Calculated properties

With PET-MAD-S 1.6 (machine-learned potential), we obtain for LaSrNaBr6 (P3, trigonal) a compression modulus of 34 GPa.
With r²SCAN, we obtain for MgFeSn (P4/nmm) (spins parallel) a largest atomic spin magnetic moment of 2.647 μB.
Calculations on AlIn4PAs4 (Imm2, orthorhombic) with PBE0 yield a calculated Eg^dir of 1.431 eV.
With PBEsol, we obtain for AlLiMg2Se4 (I-42m, tetragonal) (remark: without LO-TO splitting) a highest Γ-point phonon frequency of 357 cm⁻¹.
With SCAN, we obtain for Bi2Se3O10 (C2/c, monoclinic) (remark: doubtful: it includes the strain energy of another functional's geometry) a formation energy of -1.0 eV per atom.
Calculations on Ti2CrTe4 (C2/m, monoclinic) (↑↑↓ spin order) with r²SCAN yield an average DOS within approximately ±0.4 eV of the Fermi level of 0.631 states/eV per atom, a DOS spin polarization near EF of -2.03 % and a largest atomic spin magnetic moment of 3.623 μB.
Calculations on Al2CsAgO4 (P-6m2) with r2SCAN+D4 yield a V/N of 13 A^3/atom.
With r²SCAN, we obtain for GeMg4O5 (I4/mmm, tetragonal) (at 10 GPa) a V/N of 10 A^3/atom.
Calculations on PtMo2S6 (C2/m, monoclinic) (at 6 GPa) with rVV10 yield an average DOS within approximately ±0.2 eV of the Fermi level of 0.319 states/eV per atom.
Calculations on stannite Ag2ZnSiSe4 (I-42m) (-1% biaxial strain in the (001) plane) with r²SCAN yield a calculated Eg^dir of 0.929 eV.
With rigid-ion Morse (force field), we obtain for paraelectric Al2BaO4 (+2.4% (0001) biaxial strain) a V/N of 15 A^3/atom. Experiment gives unstrained Al2BaO4 (P6322) a volume of 14.88 Å³/atom (diffraction).
With LDA, we obtain for Sb2S3 (R-3c) a calculated Eg^dir of 0.917 eV. In experiments on Sb2S3 (Pnma), the smallest direct gap is 1.72 eV (single crystal, direct, optical absorption).
With SevenNet-0 (machine-learned potential), we obtain for Ga2Cu2Y (P4/nmm, tetragonal) a softest optical mode frequency at q = 0 (negative if unstable) of 51.92 cm⁻¹.
With PBEsol, we obtain for SnPd5 (Pmmn, orthorhombic) (at the lattice parameters of Pd5Al) an average DOS within approximately ±0.4 eV of the Fermi level of 0.690 states/eV per atom, a GH of 69.72 GPa, a Hill Young's modulus EH of 192.0 GPa, a Poisson's ratio from the Hill-averaged bulk and shear moduli of 0.377, a polycrystalline longitudinal elastic wave velocity vl of 5.301 km/s and an isotropic aggregate VS of 2.356 km/s.
With PBEsol, we obtain for RhMoW2 (R-3m, rhombohedral) a softest optical mode frequency at q = 0 (negative if unstable) of -43.71 cm⁻¹.
Calculations on Cd2TaTi3C2 (P3m1, trigonal) (at the lattice parameters of Ti3TaIn2C2) with r²SCAN yield a C33 of 241.5 GPa, a C44 of 60.30 GPa, a Poisson's ratio from the Hill-averaged bulk and shear moduli of 0.248, a polycrystalline longitudinal elastic wave velocity vl of 5.568 km/s, an isotropic aggregate VS of 3.223 km/s and a ΘD (elastic) of 431.0 K.